Computed values

According to r²SCAN, MgGeZn2O4 (space group P3m1) (on the lattice of MgCdZn2O4) has a calculated smallest direct gap of 1.765 eV. According to GGA-PBEsol, cubic SrF<sub>2</sub> (-2.25% equibiaxial strain in (001), other strain components zero) has a calculated smallest direct gap of 7.137 eV. At the HSE06@PBE level, rock-salt BaTe (space group Fm-3m) shows a calculated smallest direct gap of 2.716 eV. At the r²SCAN level, chalcopyrite MgSiN<sub>2</sub> (+1.6% uniaxial strain parallel to [001]) shows a calculated smallest direct gap of 4.306 eV. Measurements on MgSiN2 (Pna21) find a smallest direct gap of 6.35 eV (film, optical transmittance). At the HSE level, SnO2 (space group P3221) shows a calculated smallest direct gap of 3.447 eV. In experiments on SnO2 (rutile, P42/mnm), the band gap is 3.8 eV (powder, UV-vis-NIR diffuse reflectance). According to PBE+D3(BJ), ordered MoS<sub>0.5</sub>Se<sub>1.5</sub> (space group #156) (uniaxial strain ∥ [0001]: +3.6%, transverse dimensions constant) has a calculated smallest direct gap of 0.904 eV. At the DFT-LDA level, Li<sub>4</sub>TiCO<sub>6</sub> (space group #5) (-1% (001) biaxial strain) shows a calculated smallest direct gap of 4.207 eV. At the PBE0 level, InTe (space group #187) shows a calculated smallest direct gap of 1.458 eV. In experiments on InTe (I4/mcm), the band gap is 0.22 eV (polycrystal, optical absorption). According to vdW-DF-C09, ordered Ge<sub>0.5</sub>Si<sub>0.5</sub>O<sub>2</sub> (space group #65) (+0.5% uniaxial strain parallel to [100]) has a calculated smallest direct gap of 2.455 eV. According to HSE06@PBE, trigonal K<sub>2</sub>GeF<sub>6</sub> (+1.5% uniaxial strain parallel to [0001]) has a calculated smallest direct gap of 8.468 eV. At the GGA-PBE level, MgBeSe<sub>2</sub> (space group #186) shows a calculated smallest direct gap of 2.605 eV. According to HSE06+D3(BJ), rutile GeO2 (space group P42/mnm) has a calculated smallest direct gap of 3.535 eV. Experiment gives GeO2 (P42/mnm) a band gap of 4.6 eV (rutile, single crystal, spectroscopic ellipsometry).